Computed values

At the DFT-LDA level, 1T'-TaTe2 (C2/m) shows an electronic DOS in a window of about ±0.4 eV centered on the Fermi energy of 0.378 states/eV per atom.

According to r2SCAN meta-GGA, ordered Cd0.5Zn0.5SiO3 (R3) (+4.5% (0001) biaxial strain) has a (0001) out-of-plane strain of -2.835 %.

Experiment gives CeO2 (Fm-3m) a = 5.409 Å (fluorite type) and a density of 7.13 g/cm³ (fluorite). At the DFT (PBE) level, ceria (CeO2) (Fm-3m) shows a lattice parameter along the a axis of 5.470 Å, a crystal density of 6.984 g/cm3, a mean nearest-neighbour (NN) spacing of 2.369 Å, a minimum distance from O to its nearest neighbors of 2.369 Å and a d_max from O to its first coordination shell of 2.369 Å.

Experimentally, GaN (P63mc) has a formation enthalpy of -37.7 kcal/mol (N2 equilibrium pressure). According to PET-MAD-S 1.6 (machine-learned potential), GaN (gallium nitride) has a formation energy per atom of -0.68 eV per atom.

At the PET-OMat-S (machine-learned potential) level, GaIn4N5 (R3m) (remark: without LO-TO splitting) shows a highest Γ-point phonon frequency of 616 cm⁻¹.

According to DFT-LDA, TiScN2 (P4/mmm) has a crystal density of 5.057 g/cm3, a mean nearest-neighbour (NN) spacing of 2.146 Å, a lattice parameter along the a axis of 3.040 Å, a c of 4.293 Å and a ⟨d⟩ from the Sc site to its 6 NNs of 2.149 Å.

At the DFT-LDA level, BiYO2Te (I4mm) (+2.4% uniaxial strain along [100], other dimensions held) shows a computed band gap of 0.53 eV.

According to DFT (PBE), a two-dimensional crystal of ordered GeS0.5Se0.5 (biaxial strain ε∥ = +2%) has an elastic strain energy of 4.737 meV per atom and an average in-plane stress σ2D (+ tensile, − compressive) of 0.854 N/m.

At the DFT (PBEsol) level, O3-VNaO2 (+1.5% (001) biaxial strain) (remark: not the ground state) shows a (001) out-of-plane strain of -1.007 %.

According to DFT (PBEsol), WMo5C6 (Amm2) (-1.5% uniaxial strain along [001], other dimensions held) has an electronic DOS in a window of about ±0.4 eV centered on the Fermi energy of 0.208 states/eV per atom, an elastic strain energy of 4.981 meV per atom and a uniaxial normal stress (compression negative) of -10.46 GPa.

According to PET-OMat-S (machine-learned potential), WNb (Pm-3m) has a bulk modulus of 227 GPa.

According to DFT (PBE), TiBa3O5 (I4/mcm) (+0.5% (110) biaxial strain) (remark: doubtful) has a hole conductivity effective mass (directional harmonic mean) of 1.312 m₀.

At the DFT (PBEsol) level, a two-dimensional crystal of BN (boron nitride) (biaxial strain ε∥ = +1.6%) (remark: without LO-TO splitting) shows a highest Γ-point phonon frequency of 1279 cm⁻¹.

At the DFT-LDA level, Co4B3 (C2/c) shows a ⟨d⟩ from the Co site to its 5 NNs of 2.061 Å.

At the r2SCAN meta-GGA level, a two-dimensional crystal of BiAgCl4 (+4% uniaxial strain along the shortest lattice vector) shows an IP of 6.54 eV.

At the MACE-MPA-0+D3(BJ) (machine-learned potential) level, SnSSe (P21/m) shows a mean atomic volume of 23.8 Å³/atom.

At the HSE06 hybrid DFT level, ordered Hf0.75Ti0.25O2 (P2/m) (under 3 GPa) shows a computed Eg (direct) of 3.919 eV.

According to DFT (PBEsol), Pd3PtGe4 (Pm) (-3% (001) biaxial strain) has a d_max from Pt to its first coordination shell of 3.004 Å and a (001) out-of-plane strain of 3.818 %.

At the DFT (PBEsol) level, HfSnO4 (Cmmm) (+4.5% shear strain between [010] and [001]) (remark: without LO-TO splitting) shows a highest Γ-point phonon frequency of 762 cm⁻¹.

At the DFT (PBEsol) level, MoHfN2F2 (P-4m2) (fixed HfZrN2F2 cell) shows a mean nearest-neighbour (NN) spacing of 2.171 Å and a ⟨d⟩ from the Mo site to its 8 NNs of 2.216 Å.

As measured, unstrained BaF2 (Fm-3m) has a static permittivity of 7.35 (single crystal, 300 K, at 7.9 GHz). At the DFT (PBE) level, fluorite-type barium fluoride (uniaxial strain ∥ [111]: +1.6%, transverse dimensions constant) shows a static εr of 9.5.

At the WC level, CrLi2Te2 (P-4m2) (remark: doubtful: it includes the strain energy of another functional's geometry) shows a formation energy per atom of -0.46 eV per atom.

According to BLYP, Nb2HfCN2 (P3m1) has a mean atomic volume of 11.9 Å³/atom.

According to WC, PtCoSi2 (Pm) (under 12 GPa) has an electronic DOS in a window of about ±0.4 eV centered on the Fermi energy of 0.233 states/eV per atom.

In experiments on Zn0.6Mg0.4O (alloy, wurtzite, P63mc), the optical gap is 4.35 eV (film, 298 K, approximate, excitonic absorption edge, barrier layers, optical transmittance). At the HSE03 level, Mg2Zn3O5 (Imm2) shows a computed Eg (direct) of 2.890 eV.

According to PBEsol+D3(BJ), Al2GaBN4 (P-6m2) has a computed Eg (direct) of 1.994 eV.

Experimentally, unstrained BiZn (P63mc) has a volume of 33.44 Å³/atom (diffraction). At the DFT (PBEsol) level, BiZn (Pbca) (+4.5% (001) biaxial strain) shows a mean atomic volume of 27.4 Å³/atom.

According to DFT (PBE), MoK2Cl3Br3 (R3m) (ε_[0001] = -2.25%, uniaxial) has a mean strain normal to the load axis of 0.684 %.

At the vdW-DF-cx level, SrPbTi2O6 (P4/mmm) (-2% biaxial strain in the (001) plane) (remark: doubtful) shows a me* of 0.59 m₀.

According to mBJ, Ca3Mn2O7 (Cmc21) (+3% uniaxial strain along [001], other dimensions held) has a largest local spin magnetic moment μ_spin of 2.509 μB.

According to r2SCAN meta-GGA, cesium-I (uniaxial strain ∥ [001]: -2.4%, transverse dimensions constant) has a mean nearest-neighbour (NN) spacing of 5.386 Å, a minimum distance from Cs to its nearest neighbors of 5.386 Å and a d_max from Cs to its first coordination shell of 5.386 Å.

In the lab, AlF3 (R-3c) shows a band gap of 11.0 eV (approximate value). At the HSE06@PBE level, α-AlF3 (R-3c) shows a computed band gap of 10.49 eV.